Calculated properties

| Crystal | Symmetry | Case | Theory | Cell volume per atom [Å³ per atom] | measured |
|---|---|---|---|---|---|
| TlGaPAs | Pmm2, #25 | - | DFT-PBEsol | 24.7 | - |
| Ti (titanium) | Fm-3m, #225 | (110) in-plane biaxial strain of +3% | DFT-PBE | 17.9 | unstrained Ti (P63/mmc): volume = 17.64 Å³/atom (diffraction) |
| Sc5AlN6 | P4/mmm | - | DFT-PBEsol | 10.8 | - |
| InSe (indium monoselenide) | I4/mcm, #140 | -3% uniaxial deformation along [001] | DFT-PBEsol | 26.1 | - |